{"compound": "Ba2Ca2GdGe9", "space_group": "R3m", "method": "PBE+U", "lattice constant a [Å]": 5.708, "lattice constant c [Å]": 36.22}
{"compound": "β-quartz GeO₂", "method": "PBEsol", "lattice constant a [Å]": 5.380, "density [g/cm³]": 3.526, "measured": "GeO2 (phase not stated): density 4.25 g/cm³"}
{"compound": "Pt2Pd3RuSi3", "space_group": "Pm", "method": "r2SCAN", "lattice constant a [Å]": 6.147, "lattice constant b [Å]": 3.685, "lattice constant c [Å]": 6.191, "density [g/cm³]": 11.41, "mean distance to the nearest neighbour [Å]": 2.410, "β of the conventional cell [°]": 111.8}
{"compound": "FePd2Pt", "space_group": "Pmmm", "system": "+1.6% uniaxial strain along [010]", "method": "PBEsol", "lattice constant a [Å]": 2.691, "lattice constant b [Å]": 3.888, "lattice constant c [Å]": 5.408, "density [g/cm³]": 13.61, "mean distance to the nearest neighbour [Å]": 2.658, "shortest distance from Pt to its first shell of neighbours [Å]": 2.691}
{"compound": "HS", "space_group": "P4₁2₁2", "method": "r2SCAN+rVV10", "lattice constant a [Å]": 4.300, "lattice constant c [Å]": 13.61, "density [g/cm³]": 1.746, "mean distance to the nearest neighbour [Å]": 1.356, "shortest distance from H to another atom [Å]": 1.356}
{"compound": "HfSSe", "space_group": "P3m1", "system": "at 2 GPa", "method": "PBE+D3(BJ)", "lattice constant a [Å]": 3.621, "lattice constant c [Å]": 5.752, "density [g/cm³]": 7.360, "mean distance to the nearest neighbour [Å]": 2.566, "shortest distance from Hf to its first shell of neighbours [Å]": 2.522, "longest distance from Hf to its first shell of neighbours [Å]": 2.654}
{"compound": "Fe₃CoNi₂", "space_group": "C2/m", "system": "-1% uniaxial strain along [001]", "method": "PBE", "lattice constant a [Å]": 7.831, "lattice constant b [Å]": 3.638, "lattice constant c [Å]": 4.954, "density [g/cm³]": 8.447, "mean distance to the nearest neighbour [Å]": 2.471, "shortest distance from Ni to its first shell of neighbours [Å]": 2.468}
{"compound": "Fe₄Co₃Ni", "space_group": "Im3̄m", "system": "+1% uniaxial strain along [111]", "method": "PBE", "lattice constant a [Å]": 5.694, "density [g/cm³]": 8.256, "mean distance to the nearest neighbour [Å]": 2.459, "shortest distance from Fe to its first shell of neighbours [Å]": 2.459, "longest distance from Fe to its first shell of neighbours [Å]": 2.486, "mean transverse strain [%]": -0.230}
{"compound": "Ga-I", "system": "+1.2% biaxial strain in the (100) plane", "method": "PBE", "lattice constant a [Å]": 4.565, "lattice constant b [Å]": 7.851, "lattice constant c [Å]": 4.630, "density [g/cm³]": 5.581, "mean distance to the nearest neighbour [Å]": 2.558, "shortest distance from Ga to its first shell of neighbours [Å]": 2.558, "measured": "Ga (Cmce): a = 4.511, b = 7.645, c = 4.517 Å (diffraction, on the paper's own axes); unstrained Ga (alpha (A11), Cmce): density 5.91 g/cm³"}
{"compound": "TaNbCN", "space_group": "P4/mmm", "system": "+1.5% uniaxial strain along [001]", "method": "r2SCAN", "lattice constant a [Å]": 3.129, "lattice constant c [Å]": 4.515, "density [g/cm³]": 11.27, "mean distance to the nearest neighbour [Å]": 2.212, "shortest distance from Nb to its first shell of neighbours [Å]": 2.212, "longest distance from Nb to its first shell of neighbours [Å]": 2.257}
{"compound": "ordered Sc₀.₈₇₅Al₀.₁₂₅N", "space_group": "C2/m", "system": "-1.2% uniaxial strain along [100]", "method": "PBEsol", "lattice constant a [Å]": 13.52, "lattice constant b [Å]": 3.140, "lattice constant c [Å]": 10.35, "density [g/cm³]": 4.364, "mean distance to the nearest neighbour [Å]": 2.172, "shortest distance from Sc to its first shell of neighbours [Å]": 2.177}
{"compound": "PtNi4", "space_group": "C2/m", "system": "spins ferromagnetic", "method": "PBEsol", "lattice constant a [Å]": 8.344, "lattice constant b [Å]": 2.586, "lattice constant c [Å]": 6.163, "density [g/cm³]": 12.46, "mean distance to the nearest neighbour [Å]": 2.455, "β of the conventional cell [°]": 120.5}
{"compound": "TaPtSe₄", "space_group": "C2/c", "method": "PBE+D3(BJ)", "lattice constant a [Å]": 11.63, "lattice constant b [Å]": 7.029, "lattice constant c [Å]": 6.266, "density [g/cm³]": 8.977, "mean distance to the nearest neighbour [Å]": 2.511, "β of the conventional cell [°]": 92.23}
{"compound": "Cu₃CSe", "space_group": "Pmmm", "system": "+1.5% uniaxial strain along [100]", "method": "PBE", "lattice constant a [Å]": 2.832, "lattice constant b [Å]": 3.834, "lattice constant c [Å]": 6.461, "density [g/cm³]": 6.665, "mean distance to the nearest neighbour [Å]": 2.096, "shortest distance from Cu to its first shell of neighbours [Å]": 1.917}
{"compound": "ZrTaCSi", "space_group": "R3m", "method": "PBE", "lattice constant a [Å]": 3.226, "lattice constant c [Å]": 20.13, "density [g/cm³]": 8.575, "mean distance to the nearest neighbour [Å]": 2.356}
{"compound": "YPd₃Ge", "space_group": "P4mm", "system": "+2% biaxial strain in the (001) plane", "method": "PBEsol", "lattice constant a [Å]": 4.075, "lattice constant c [Å]": 5.454, "density [g/cm³]": 8.817, "mean distance to the nearest neighbour [Å]": 2.509, "shortest distance from Y to its first shell of neighbours [Å]": 2.985, "longest distance from Y to its first shell of neighbours [Å]": 3.547}
{"compound": "GaAlO₃", "space_group": "R3̄", "method": "PBE", "lattice constant a [Å]": 4.929, "lattice constant c [Å]": 13.40, "density [g/cm³]": 5.114, "mean distance to the nearest neighbour [Å]": 1.899, "shortest distance from Ga to its first shell of neighbours [Å]": 1.934, "longest distance from Ga to its first shell of neighbours [Å]": 2.128}
{"compound": "YSc2Ga3N6", "space_group": "P3m1", "system": "at 6 GPa", "method": "PBEsol", "lattice constant a [Å]": 3.123, "lattice constant c [Å]": 14.95, "density [g/cm³]": 6.209, "mean distance to the nearest neighbour [Å]": 2.171, "shortest distance from Sc to its first shell of neighbours [Å]": 2.191, "longest distance from Sc to its first shell of neighbours [Å]": 2.219}
{"compound": "CuPt-ordered GaAs₀.₅Sb₀.₅", "system": "at 4.5 GPa", "method": "PBE", "lattice constant a [Å]": 4.138, "lattice constant c [Å]": 20.30, "density [g/cm³]": 5.564, "mean distance to the nearest neighbour [Å]": 2.491, "shortest distance from Ga to its first shell of neighbours [Å]": 2.444, "longest distance from Ga to its first shell of neighbours [Å]": 2.620}
{"compound": "double perovskite La₂CoRuO₆", "method": "PBE+U", "lattice constant a [Å]": 5.590, "lattice constant b [Å]": 5.750, "lattice constant c [Å]": 9.654, "β of the conventional cell [°]": 125.2, "measured": "a = 5.572, b = 5.629 Å (neutron powder diffraction, on the paper's own axes)"}
{"compound": "ScGa₂AlO₆", "space_group": "Cm", "system": "-0.75% biaxial strain in the (100) plane", "method": "PBE", "lattice constant a [Å]": 11.43, "lattice constant b [Å]": 3.038, "lattice constant c [Å]": 6.405, "density [g/cm³]": 4.777, "mean distance to the nearest neighbour [Å]": 1.911, "shortest distance from Ga to its first shell of neighbours [Å]": 1.854}
{"compound": "CsTeSeO₆", "space_group": "Imma", "method": "PBE", "lattice constant a [Å]": 7.137, "lattice constant b [Å]": 7.313, "lattice constant c [Å]": 10.22, "density [g/cm³]": 5.422, "mean distance to the nearest neighbour [Å]": 2.069}
{"compound": "delta-Ni₂Si", "method": "PBEsol", "lattice constant a [Å]": 4.905, "lattice constant b [Å]": 3.708, "lattice constant c [Å]": 7.005, "density [g/cm³]": 7.584, "mean distance to the nearest neighbour [Å]": 2.302, "shortest distance from Ni to its first shell of neighbours [Å]": 2.293, "measured": "a = 5.001, b = 3.727, c = 7.054 Å (powder, Guinier X-ray diffraction, on the paper's own axes), density 7.2 g/cm³ (290 K)"}
{"compound": "zircon-type ScPO₄", "space_group": "I4₁/amd", "method": "PBEsol", "lattice constant a [Å]": 6.585, "lattice constant c [Å]": 5.787, "density [g/cm³]": 3.704, "mean distance to the nearest neighbour [Å]": 1.646, "measured": "a = 6.578, c = 5.79 Å (tetragonal), density 3.71 g/cm³ (pretulite, calculated from X-ray cell)"}